Task: estimate the SevenNet-l3i5 (machine-learned potential) result for CoCu intermetallic in P-6m2.
Answer: volume 11.4 Å³ per atom

Q: What does DFT (PBE) give for ordered Ge0.75Si0.25 in P3m1 (under biaxial strain of -3% in the (0001) plane)?
A: The volume is 21.7 Å³ per atom.

Q: What does vdW-DF-cx give for fcc cobalt?
A: The density of states within about 0.2 eV of the Fermi level is 1.157 states/eV per atom, the mean Fermi velocity is 3.695 10⁵ m/s, the spin polarisation near the Fermi level is -74.01 %, the shear modulus (Hill average) is 112.0 GPa, the Young's modulus (Hill average) is 289.4 GPa and the elastic constant C11 is 319.3 GPa.
In the lab, it shows a Young's modulus of 199.7 GPa (β (fcc), 298 K) and a C11 of 225 GPa (298 K). In the lab, Co (ε, hexagonal, P63/mmc) shows a shear modulus of 76 GPa.

Task: estimate the PET-OMat-S (machine-learned potential) result for lanthanum yttrium aluminum oxide (LaYAl2O6) in I-42m (+0.8% strain applied along the [100] axis).
Answer: energy relative to the unstrained cell 0.602 meV/atom and uniaxial stress, positive in tension 2.197 GPa

Task: estimate the DFT (PBE) result for ordered Sn0.2Si0.8C in P3m1 (-3.6% biaxial strain in (0001), no Poisson relaxation).
Answer: mean distance to the nearest neighbour 1.886 Å, shortest distance from Sn to its first shell of neighbours 2.032 Å and longest distance from Sn to its first shell of neighbours 2.177 Å

Task: estimate the DFT-LDA result for AgInSn intermetallic in P3m1.
Answer: density of states within about 0.2 eV of the Fermi level 0.411 states/eV per atom and mean Fermi velocity 10.02 10⁵ m/s

Q: What does GFN1-xTB (tight binding) give for wurtzite gallium nitride in P6_3mc (under biaxial strain of +2% in the (0001) plane)?
A: The volume is 13.4 Å³ per atom.
As measured, unstrained GaN (P63mc) has a volume of 11.52 Å³/atom (diffraction).

Task: estimate the DFT-LDA result for Ge3Si5C4 in P3m1.
Answer: density of states within about 0.4 eV of the Fermi level 0.227 states/eV per atom

Task: estimate the DFT (PBE) result for Pt6GeIn in P4/mmm (at 1.5 GPa).
Answer: density of states within about 0.2 eV of the Fermi level 0.500 states/eV per atom

Q: What does DFT (r2SCAN) give for strontium magnesium titanium oxide (SrMgTi2O6) in P4mm (remark: doubtful)?
A: The mean electron mass is 0.77 electron masses.

Task: estimate the PET-OMat-S (machine-learned potential) result for TaWRh6 in P4/mmm.
Answer: lowest optical phonon at the zone centre (negative if imaginary) 104.3 cm⁻¹

Q: What does DFT (PBE) give for platinum manganese antimonide (PtMnSb) in I-4m2 (remark: not the ground state)?
A: The density of states within about 0.4 eV of the Fermi level is 0.486 states/eV per atom and the largest spin moment on one atom is 3.965 μB.
Experimentally, PtMnSb (F-43m) has an ordered moment of 4.02 μB (for Mn, the spin part alone, by x-ray magnetic circular dichroism).